Zr2V2WRe in C2/m by DFT-PBEsol => enthalpy of formation -0.24 eV/atom
trigonal Se in P3_121, #152, biaxial ε∥ = -2.4%, (0001) plane by DFT-PBE => calculated lowest direct band-gap energy E_dir 0.230 eV; vs expt.: unstrained Se (P3221): smallest direct gap 1.95 eV (at an unstated temperature)
monoclinic PtTiTe4 in P2/m, #10, at 4 GPa by PBE+D3(BJ) => density of electronic states g(E) within roughly 0.2 eV on either side of the Fermi level 0.595 states/eV per atom
Hf2GeSiSe2 in P-4m2 by DFT-PBEsol => cell volume per atom 17.9 Å³/atom
hexagonal CdS in P6_3mc, #186, [11-20], [1-100] shear strain component = +3.6% by CHGNet 0.3.0 (machine-learned potential) => strain energy per atom 1.057 meV atom⁻¹, shear stress 0.313 GPa
tetragonal TaAlBa2O6 in P4/mmm, #123 by DFT (LDA) => direction-averaged hole mass mh (harmonic mean) 1.357 m_e
trigonal WTiHfN3 in P3m1, #156 by DFT (LDA) => enthalpy of formation -1.55 eV/atom
Li2CuClBr2 in P3m1 by PBE+D3(BJ) => calculated lowest direct band-gap energy E_dir 2.220 eV
rhombohedral GaInPSb in R3m, #160, biaxial ε∥ = -1%, (0001) plane by r2SCAN+D3(BJ)-ATM => cell volume per atom 26.6 Å³/atom
rhombohedral AlInNSb in R3m, #160, at 4 GPa by DFT-PBEsol => density of electronic states g(E) within roughly 0.2 eV on either side of the Fermi level 0.239 states/eV per atom
AlSb, sheet, -0.75% uniaxial strain in its plane, at right angles to a shortest lattice vector by DFT-PBEsol => density of electronic states g(E) within roughly 0.2 eV on either side of the Fermi level 0.481 states/eV per atom, strain energy per atom -0.908 meV atom⁻¹, uniaxial stress (tension positive) 0.524 N/m
cubic NbN by DFT-PBE => density of electronic states g(E) within roughly 0.2 eV on either side of the Fermi level 0.456 states/eV per atom, average electron speed at the Fermi level 8.639 10⁵ m/s, G_Hill 124.2 GPa, Hill-averaged Young's modulus 328.7 GPa, elastic constant C11 645.1 GPa, elastic constant C12 141.6 GPa; vs expt.: shear modulus 165 GPa (Voigt average of elastic constants measured by neutron scattering), Young's modulus 400 GPa (sound velocity), C11 608 GPa (295 K, neutron scattering), C12 134 GPa (295 K, neutron scattering)
SbTe4 in P4/mcc, +0.8% biaxial strain in the (001) plane by PET-OMat-S (machine-learned potential) => strain energy per atom 1.021 meV atom⁻¹, average of the two in-plane principal stresses (tension taken as positive) 0.564 GPa
monoclinic NiFe3B4 in Cm, #8, +1% uniaxial deformation along [100], cell otherwise fixed by DFT-PBE => mean NN distance 1.967 Å, d_min(Ni–first shell) 2.117 Å, first-shell Ni bond distance (max.) 2.244 Å
tetragonal ZnPdTi2 in P4/mmm, #123, biaxial ε∥ = +1%, (001) plane by MACE-MPA-0 (machine-learned potential) (remark: without LO-TO splitting) => highest-frequency Γ mode without LO–TO splitting 207 cm^-1
BiSnSbTe4, nanosheet by HSE06@PBE => calculated energy gap 0.93 eV
hexagonal In2TeSe in P-6m2, #187, biaxial ε∥ = +1.5%, (0001) plane by r2SCAN+D3(BJ) => cell length a 4.235 Å, unit-cell parameter c 34.47 Å, mass per unit volume 5.412 g/cm³, mean NN distance 2.752 Å, d_min(Te–first shell) 2.826 Å, first-shell Te bond distance (max.) 2.827 Å
orthorhombic SnCs2GeBr3Cl3 in Pmmm, #47 by hybrid DFT (HSE06) => calculated energy gap 0.45 eV
trigonal TaSi2C3 in P3m1, #156, biaxial ε∥ = +0.5%, (0001) plane by DFT-PBEsol => density of electronic states g(E) within roughly 0.2 eV on either side of the Fermi level 0.389 states/eV per atom, strain energy per atom 0.816 meV atom⁻¹, average of the two in-plane principal stresses (tension taken as positive) 2.408 GPa
cubic Ir4InLiO8 in F-43m, #216 by DFT (r2SCAN) => calculated energy gap 0.00 eV
AlB3N4 in P-43m by DFT-PBE => calculated lowest direct band-gap energy E_dir 3.588 eV
trigonal Te, (0001) biaxial strain, ε∥ = +1.5%, ε⊥ = 0 by PBE+D3(BJ) => wavenumber of the lowest-lying optical phonon at the Brillouin zone centre (negative if imaginary) 82.28 cm^-1
trigonal GeSi4C5 in P3m1, #156 by PET-MAD-S 1.6 (machine-learned potential) => bulk modulus B 203 GPa
trigonal ZnSiN2 in P3m1, #156, (11-20) biaxial strain, ε∥ = +3%, ε⊥ = 0 by PET-MAD-S 1.6 (machine-learned potential) (remark: without LO-TO splitting) => highest-frequency Γ mode without LO–TO splitting 970 cm^-1
Si in Pm-3m by MACE-MPA-0 (machine-learned potential) => cell volume per atom 16.0 Å³/atom; vs expt.: Si (Fd-3m): volume 20.02 Å³/atom (300 K, diffraction)
W2B in I4/mcm, -2% biaxial strain in the (001) plane by PW91 => density of electronic states g(E) within roughly 0.2 eV on either side of the Fermi level 0.540 states/eV per atom
rhombohedral CuGaInO4 in R3m, #160, +2% uniaxial deformation along [0001], cell otherwise fixed by PW91 => net magnetic moment μ 0.14 μ_B/atom
tetragonal Bi2YO4Cl in P4/mmm, #123, +2.25% uniaxial deformation along [001], cell otherwise fixed by DFT-PBE => strain energy per atom 1.624 meV atom⁻¹, longitudinal stress in uniaxial tension (+) or compression (−) 1.615 GPa
trigonal HfSi3C2Ge2 in P3m1, #156, at 4 GPa by SCAN => density of electronic states g(E) within roughly 0.2 eV on either side of the Fermi level 0.248 states/eV per atom
Ti2TaVS8 in Cmm2, +0.5% biaxial strain in the (100) plane by MACE-MPA-0 (machine-learned potential) => cell volume per atom 19.5 Å³/atom
hexagonal PbAgN in P6_3mc, #186 by DFT-PBE => enthalpy of formation 0.75 eV/atom
tetragonal Ni7Co2Fe2Cu in P-4m2, #115 by MS2 => density of electronic states g(E) within roughly 0.4 eV on either side of the Fermi level 0.579 states/eV per atom, spin polarization near the Fermi level -47.98 %, largest atomic spin magnetic moment 2.956 μ_B